The (101) facet of L10 FePt in P4/mmm (4.4 Å thick) was studied in DFT (PBEsol), where its specific surface energy equals 2.09 J/m^2.
TiPtGe2 in Pmn21 was studied in DFT (PBE) (remark: doubtful: it includes the strain energy of another functional's geometry), where its E_form equals -0.48 eV atom⁻¹.
Within DFT (PBEsol), cubic Ag in Im-3m is found to have an elastic stiffness c11 of 108.5 GPa, an elastic stiffness c12 of 118.9 GPa and an elastic stiffness c44 of 68.29 GPa.
Neutral Ga(Mg) in rhombohedral ordered MgGa₀.₅Al₁.₅O₄ in R-3m (28-atom host supercell, chemical potentials taken from the elemental phases) was studied in DFT (PBEsol), where its E_form equals 4.13 eV.
Within PBEsol+D3, monoclinic Cu7 Na1 O4 in C2/m is found to have a calculated largest energy gap near the Fermi level of 0.884 eV and a calculated energy gap between occupied and unoccupied states of 0.884 eV.
Neutral Si(Ge) (site 1 of 2) in trigonal ordered Ge₀.₅Si₀.₅C in P3m1 ((0001) biaxial strain ε = -1%, 32-atom cell, relative to the pure elements) was studied in DFT-LDA (remark: doubtful: it includes the strain energy of another functional's geometry), where its E_form equals -1.36 eV.
Within DFT (PBEsol), Sc2TaNbO8 in Immm is found to have an average volume per atom of 11.8 Å^3/atom.
Experiment gives AlN (Fm-3m) a = 4.045 Å (rock-salt (B1), X-ray powder diffraction). rock-salt AlN was studied in DFT (PBEsol), where its cell parameter a equals 4.049 angstrom.
Within PBE+D3, Se(S) (4-fold site) in monoclinic Cs2 S3 in Cc (substituted fraction x = 1/18) (remark: doubtful: it includes the strain energy of another functional's geometry) is found to have a ΔE_sub of 0.07 eV.
Within DFT-LDA, the (010) facet of monoclinic Mn2 O7 V2 in C2/m (4.3 Å thick) is found to have a largest atomic spin magnetic moment of 4.061 μB.
Neutral Vac(Se) in trigonal Se in P3₁21 ((0001) biaxial strain ε = -0.8%, 27-atom cell, relative to the pure elements) was studied in PBE+D3(BJ) (remark: doubtful: it includes the strain energy of another functional's geometry), where its E_form equals 1.23 eV.
trigonal La1 O3 Y1 in P3m1 was studied in HSE06@PBE, where its calculated bandgap equals 5.94 eV.
Within r2SCAN meta-GGA, neutral Ga(Sc) in trigonal Cu2 Ga1 O4 Sc1 in P-3m1 (32-atom host supercell, chemical potentials taken from the elemental phases) is found to have an E_form of 4.47 eV.
Within MACE-MPA-0 (machine-learned potential), trigonal ordered Mg₀.₅Zn₀.₅O in P3m1 is found to have an average volume per atom of 12.3 Å^3/atom.
Within r2SCAN meta-GGA, neutral Vac(In) in monoclinic ordered CuIn₀.₅Ga₀.₅O₂ in C2/m (32-atom host supercell) is found to have a mean outward NN displacement Δr around the defect of 0.168 angstrom and a largest host-atom relaxation distance of 0.229 angstrom.
The (100) surface of FeCl2 in P42/mnm (8.9 Å film) was studied in DFT (PBE) (remark: not the ground state), where its spin polarization P close to the Fermi level equals -100 % and its largest atomic spin magnetic moment equals 3.436 μB.
Within DFT (PBEsol), the (010) facet of orthorhombic Co1 Mn1 P1 in Pnma (6.8 Å thick) is found to have a specific surface energy of 2.55 J/m^2.
Within DFT (PBE), the (11-20) facet of rhombohedral ordered ZnS₀.₅Se₀.₅ in R3m (7.9 Å thick) is found to have an electron affinity of 3.79 eV.
Within PET-OMat-S (machine-learned potential), the (110) facet of tetragonal Ru2 Si1 Zn1 in P4/mmm (4.1 Å thick) is found to have a specific surface energy of 1.95 J/m^2.
Within DFT (PBE), the (10-10) surface of wurtzite ZnS in P63mc (16.4 Å film) (remark: doubtful: it includes the strain energy of another functional's geometry) is found to have a specific surface energy of 0.37 J/m^2.
Neutral Si(V) in cubic Co1 Si1 V1 in F-43m (24-atom host supercell, chemical potentials taken from the elemental phases) was studied in DFT (PBE), where its E_form equals 0.98 eV.
A 2D sheet of monoclinic Mg1 P2 S6 Sn1 in C2 (thickness of 2 layers) was studied in rev-vdW-DF2, where its IP equals 5.86 eV.
Within DFT-LDA, NaCl-type SrS is found to have a mh* (harmonic average over directions) of 0.470 m₀.
A 2D sheet of Ge1 P6 Si5 was studied in revTPSS (remark: doubtful: the result may have an error that comes from the set-up or the analysis), where its IP equals 5.79 eV.
orthorhombic La1 Nb1 O7 Y2 in Cmcm was studied in DFT (PBE) (remark: doubtful: it includes the strain energy of another functional's geometry), where its mixing energy relative to La₃NbO₇ and Y₃NbO₇ in the Cmcm structure equals -30.10 meV atom⁻¹.
Within PET-OMAD-S (machine-learned potential), orthorhombic ordered In₀.₅Ga₀.₅As₀.₅P₀.₅ in I2₁2₁2₁ is found to have an average volume per atom of 24.0 Å^3/atom.
Experimentally, NbS2 (P63/mmc) has a = 3.33, c = 11.95 Å (X-ray diffraction) and a density of 4.41 g/cm³ (hexagonal). 2H-NbS₂ in P6₃/mmc was studied in PBE+D3(BJ), where its cell parameter a equals 3.303 angstrom, its c equals 11.88 angstrom, its crystal density equals 4.646 g/cm3, its ⟨dNN⟩ equals 2.465 angstrom and its average interlayer spacing equals 5.940 angstrom.
Within WC, the (110) facet of zinc-blende CdS in F-43m (12.4 Å thick) is found to have a specific surface energy of 0.48 J/m^2.
Na(K) in orthorhombic F4 K1 La1 in Pmn2₁ (substituted fraction x = 1/4) was studied in SevenNet-l3i5 (machine-learned potential), where its ΔE_sub equals 0.25 eV.
Within PBE+D3(BJ), Pb substituting for Bi (site 3 of 4) in Bi4I3Br in Cm (1 in 12) is found to have a cell parameter a of 14.37 angstrom, a cell parameter along the b axis of 4.365 angstrom, a c of 10.43 angstrom, a mean distance between the dopant and its 5 nearest neighbours of 3.195 angstrom and a ΔV_atom/V_atom of -0.198 %.
monoclinic C7 Ge2 Si3 in Cm was studied in r2SCAN meta-GGA, where its E_form equals 0.57 eV atom⁻¹.
rhombohedral Ni1 Pd1 Sn2 Zr2 in R3m was studied in DFT (PBEsol), where its cell parameter a equals 4.377 angstrom and its c equals 21.45 angstrom.